Simulation summary

With GGA-PBE, we obtain for Fe$_4$Ni$_8$As$_5$ (C2/m, #12) a mean atomic volume of 12 A^3/atom.
Calculations on WS$_3$ (tungsten(VI) sulfide) (P6/mmm, #191) (at 1 GPa) with r²SCAN yield a mean density of states in a window of roughly ±0.4 eV centred on E$_F$ of 0.464 states/eV per atom.
With HSE, we obtain for SbOH (Fddd, #70) (at 9 GPa) a computed energy band gap of 0.0 eV.
With r²SCAN, we obtain for HfTa2C3 (I4/mmm) (+1.6% uniaxial strain along [100]) a mean density of states in a window of roughly ±0.2 eV centred on E$_F$ of 0.274 states/eV per atom.
With LDA, we obtain for Na$_5$InSe$_2$S$_2$ (P2$_1$, #4) a directional harmonic mean hole mass ⟨1/m$_h$*⟩⁻¹ of 0.517 m_e.
Calculations on rutile titanium(IV) oxide (-0.5% biaxial strain in the (001) plane) with GGA-PBEsol (remark: without LO-TO splitting) yield a highest-frequency Γ mode without LO–TO splitting of 805 cm⁻¹. Experiment gives unstrained TiO2 (rutile, P42/mnm) a highest zone-centre phonon of 826 cm⁻¹ (single crystal, B2g mode).
With GGA-PBE, we obtain for HfPtSn (F-43m) a mean atomic volume of 22 A^3/atom. Experimentally, HfPtSn (F-43m) has a volume of 20.94 Å³/atom (diffraction).
Calculations on Li$_3$AgCr$_2$F$_{12}$ (P$\bar{3}$, #147) with PBE+U yield a mean atomic volume of 12 A^3/atom.
With PET-MAD-S 1.6 (machine-learned potential), we obtain for rock-salt TiN (Fm-3m) (+1% biaxial strain in the (001) plane) an energy relative to the unstrained structure of 3.496 meV per atom and a mean in-plane stress (negative in compression) of 5.731 GPa.
Calculations on ZnHgS$_2$ (P4/mmm, #123) with PET-MAD-S 1.6 (machine-learned potential) yield a heat of formation of -0.3 eV/atom.
Calculations on SiGe$_3$C$_4$ (P$\bar{4}$3m, #215) with HSE06@PBE yield a computed lowest direct bandgap of 2.522 eV.
Calculations on 4H-zinc monosulfide with LDA yield a mean atomic volume of 19 A^3/atom. Experiment gives it a volume of 19.81 Å³/atom (4-layer polytype, diffraction).
Calculations on zinc-blende InP (F-43m) (-1% uniaxial strain along [110]) with GFN1-xTB (tight binding) yield a softest optical mode frequency at q = 0 (negative if unstable) of 333.6 cm⁻¹.
With PET-MAD-S 1.6 (machine-learned potential), we obtain for Mo$_2$ZrN$_3$ (P$\bar{3}$m1, #164) (+2% biaxial strain in the (0001) plane, other dimensions held) an energy relative to the unstrained structure of 16.60 meV per atom and a mean in-plane stress (negative in compression) of 11.97 GPa.
With PET-OMAD-S (machine-learned potential), we obtain for BiTaS$_2$ (R$\bar{3}$m, #166) a compression modulus of 95 GPa.
With SevenNet-l3i5 (machine-learned potential), we obtain for HfTa$_3$C$_2$N$_2$ (P3m1, #156) (-1.6% uniaxial strain along [0001]) an energy relative to the unstrained structure of 3.233 meV per atom and a uniaxial stress σ (positive in tension) of -5.411 GPa.
With GGA-PBE, we obtain for InAl$_2$P$_3$ (P3m1, #156) a mean atomic volume of 23 A^3/atom.
With GGA-PBE, we obtain for CuGaSSe (Pmm2) (+1% biaxial strain in the (001) plane) a cell length a of 3.896 Å, a b-axis length of 3.952 Å, a lattice parameter c of 5.514 Å, a D$_{calc}$ of 4.778 g cm⁻³, an avg. NN distance r$_{NN}$ of 2.359 Å and a smallest first-neighbour distance of sulfur of 2.303 Å.
With rigid-ion Morse (force field), we obtain for cubic ZrO2 (Fm-3m) an E − E(P21/c) of 12.64 meV per atom.
Calculations on cubic calcium difluoride (+4.5% shear strain between [001] and [110]) with revPBE yield a computed energy band gap of 7.2 eV. As measured, unstrained CaF2 (Fm-3m) has a band gap of 11.8 eV.
Calculations on FeCo7 (P-6m2) (-0.8% biaxial strain in the (0001) plane) with GGA-PBEsol yield a (0001) out-of-plane strain of 0.473 %.
With MACE-MPA-0 (machine-learned potential), we obtain for β-Fe$_2$PO$_5$ (+2% biaxial strain in the (001) plane, other dimensions held) an energy relative to the unstrained structure of 5.202 meV per atom and a mean in-plane stress (negative in compression) of 4.840 GPa.
Calculations on NiCu$_2$Al (Cmmm, #65) with RPBE yield a mean density of states in a window of roughly ±0.2 eV centred on E$_F$ of 0.516 states/eV per atom and a mean carrier speed at the Fermi energy of 4.711 10⁵ m/s.
Calculations on LiCrAsI (P3m1) with HSEsol yield a max. atomic spin moment m$_s$ of 3.401 Bohr magnetons.